Calculated properties

r²SCAN predicts that SrCoO2 (Fmmm) has an electron density-of-states effective mass of 1.55 m_0, an effective electron mass m$_{n}$* in the direction of lowest mass of 0.65 m_0, a maximum directional electron effective mass of 7.15 m_0, a splitting between the lowest and next conduction bands at the conduction band minimum of 0.35 eV, a DOS effective mass m$_{d}$* for holes of 5.26 m_0 and a m$_{h}$* along the lightest direction of 1.88 m_0.
HSE06 predicts that Th$_{7}$O$_{12}$Se$_{2}$ (P-6) (non-spin-polarized) has an average volume per atom of 15 Å³/atom.
HSE06+D3 gives cinnabar (HgS) a formation energy per atom of -0.3 eV per atom. In the lab, it shows a formation enthalpy of -58.2 kJ/mol (298 K, red form).
HSE06 gives Ca2ZnN2 (I4/mmm) a smallest vertical energy difference, up to 5 eV, between the electron band and the next band near the conduction band edge in HSE06 of 3.13 eV, a larger of the average electron and hole effective masses in HSE06 of 1.19 m_0 and an electron–hole directional contrast (HSE06) of 2.2.
r²SCAN+rVV10 gives beta-LiAsSe$_{2}$ an average volume per atom of 22 Å³/atom. When it is measured, the volume is 21.74 Å³/atom (100 K, diffraction).
phonons alone in r²SCAN, at 300 K predicts that HfAs (P6$_{3}$/mmc) has an electronic mean free path ℓ at room temperature calculated with r²SCAN of 5.4 nm.
r²SCAN predicts that UWB$_{2}$ (Pnma) has a net spin moment of 0.0 Bohr magnetons per atom.
r²SCAN with independent particles and HSE06's gap, at 589 nm gives TiNbSbO$_{6}$ (C2) a refractive-index anisotropy Δn at 589 nm (when below the direct energy gap) of 0.112 and a sub-direct-gap refractive index n(589 nm) of 2.47.